First-principles data

[DFT (PBE)] rutile-type WO2, +2.4% biaxial strain in the (001) plane: average volume per atom = 11.5 Å³/atom; vs experiment: unstrained WO2 (P21/c): volume = 11.09 Å³/atom (diffraction)
[PBE+U] K2FeNiF6 (space group Pbam): average volume per atom = 14.0 Å³/atom
[PBE+D3(BJ)] ordered WS1.5Se0.5 (space group P2/m): average volume per atom = 18.0 Å³/atom
[PBE+D3(BJ)] NaH (space group Fm-3m): average volume per atom = 13.3 Å³/atom; vs experiment: volume = 14.53 Å³/atom (diffraction)
[PBE+D3(BJ)] TaWS3Se (space group P3m1): average volume per atom = 18.7 Å³/atom
[DFT (PBE)] ordered Sn0.25Si0.25Ge0.5 (space group I-42d), +1% uniaxial strain along [001]: average volume per atom = 25.7 Å³/atom
[DFT (PBE)] CoRuGeSi (space group Pm): average volume per atom = 13.5 Å³/atom
[MACE-MPA-0+D3(BJ) (machine-learned potential)] La4N2S3 (space group Pnnm) (remark: doubtful: it relaxed to a cell whose proportions differ from the given one's by over 8%): average volume per atom = 22.6 Å³/atom